We ran r2SCAN on tetragonal SrSnO (space group P4/nmm) and found that its crystal density is 4.50 g/cc, its ΔE vs. competing phases is 483 meV atom⁻¹, its crystal binding energy relative to isolated atoms is 4.13 eV/atom and its electronic density of states at the Fermi level N(E_F) is 0.67 per eV per atom.
When monoclinic Fe2HfSe4 (space group P2/m) is calculated with r2SCAN+rVV10, the largest atom-resolved magnetic moment is 3.45 μB, the magnetization is 0.00 T and the energy of the lowest non-ferromagnetic order relative to the ferromagnetic state is -76 meV per magnetic atom.
When tetragonal BaNi2O3 (space group I41/amd) is calculated with r2SCAN+U, the net spin moment is 0.00 Bohr magnetons per atom.
When hexagonal FeGa3O6 (space group P-6m2) is calculated with r2SCAN+rVV10, the net spin moment is 0.00 Bohr magnetons per atom.
When monoclinic CoSn2O6 (space group P2) is calculated with r2SCAN+U+rVV10, the average volume per atom is 11.4 Å3/atom.
When epsilon-InSe (space group P-6m2) is calculated with r2SCAN+rVV10, the crystal density is 5.47 g/cc, the ΔE vs. competing phases is -42 meV atom⁻¹ and the crystal binding energy relative to isolated atoms is 3.33 eV/atom. In the lab, InSe (rhombohedral, R3m) shows a density of 5.59 g/cm³.
When SrNi4Si (space group P42/mnm) is calculated with r2SCAN, the average volume per atom is 15.3 Å3/atom.
When orthorhombic LiSrAs (space group Pnma) is calculated with r2SCAN+rVV10, the shear modulus is 31 GPa and the modulus of elasticity is 76 GPa.
When triclinic Y5N4 (space group P-1) is calculated with r2SCAN, the formation enthalpy is -1.72 eV/atom.
We ran PET-MAD, harmonic, on a structure that the potential relaxed and DFT didn't on NbNi3P3 (space group Pbam) and found that its frequency of the softest zone-centre optic mode with a machine-learning interatomic potential (negative when imaginary) is 88 cm⁻¹, its ML-potential frequency of the top Gamma-point phonon excluding the LO shift is 422 cm⁻¹, its lowest cell-doubling zone-boundary phonon frequency (MLIP, imaginary modes shown as negative) is 51 cm⁻¹, its MLIP minimum phonon frequency ω_min (negative if imaginary, otherwise 0) is 0 cm⁻¹, its upper limit of the phonon spectrum predicted by an ML potential is 422 cm⁻¹ and its average vibrational frequency calculated with a machine-learned force field is 244 cm⁻¹.
We ran r2SCAN on monoclinic Zn2InO4 (space group C2/m) (remark: the magnetic order is undecided) and found that its net spin moment is 0.05 Bohr magnetons per atom.
We ran r2SCAN on monoclinic CdCo2S3 (space group Cc) and found that its largest atom-resolved magnetic moment is 2.26 μB, its magnetization is 0.00 T and its energy of the lowest non-ferromagnetic order relative to the ferromagnetic state is -132 meV per magnetic atom.
When rhombohedral TlGeTe (space group R-3m) is calculated with r2SCAN+rVV10, the B_0 is 29 GPa.
When orthorhombic BaAl2O4 (space group Pmmn) is calculated with r2SCAN, the average volume per atom is 12.4 Å3/atom. As measured, BaAl2O4 (P6322) has a volume of 14.88 Å³/atom (diffraction).
We ran r2SCAN+U on monoclinic Ag3NiNbO5 (space group C2/m) and found that its formation enthalpy is -1.38 eV/atom.
When hexagonal Ta3N2 (space group P63/mcm) is calculated with r2SCAN, the formation enthalpy is -0.93 eV/atom.
We ran r2SCAN on monoclinic Fe3Ni2Cu3 (space group P2/m) and found that its crystal density is 8.66 g/cc, its ΔE vs. competing phases is 51 meV atom⁻¹, its crystal binding energy relative to isolated atoms is 4.38 eV/atom and its electronic density of states at the Fermi level N(E_F) is 0.47 per eV per atom.
We ran r2SCAN+rVV10 on monoclinic FeSc2Te4 (space group P2/m) and found that its crystal density is 5.79 g/cc, its crystal binding energy relative to isolated atoms is 4.36 eV/atom and its electronic density of states at the Fermi level N(E_F) is 0.052 per eV per atom.
We ran r2SCAN on the (103) tetragonal SmCrCoSi2 surface (space group P4/nmm) and found that its E_vac − E_F is 3.89 eV.
When monoclinic LiBe4N3 (space group P21) is calculated with diffusion Monte Carlo on cohesion (with LDA's fixed nodes), the E_coh (DMC) is 4.83 eV/atom.
We ran r2SCAN+rVV10 on monoclinic GaSn3Sb (space group C2/m) and found that its B_0 is 47 GPa.
When tetragonal Hf3Co4Pd2In3 (space group I4/mmm) is calculated with r2SCAN, the crystal density is 11.47 g/cc, the ΔE vs. competing phases is -10 meV atom⁻¹, the crystal binding energy relative to isolated atoms is 4.90 eV/atom and the electronic density of states at the Fermi level N(E_F) is 0.25 per eV per atom.
When rhombohedral GeS (space group R-3m) is calculated with r2SCAN+rVV10, the shear modulus is 23 GPa and the modulus of elasticity is 56 GPa.
We ran r2SCAN+rVV10 on Mo2S7 (space group P3) and found that its relative mass taken up as O2 in the first step is 30.7 %.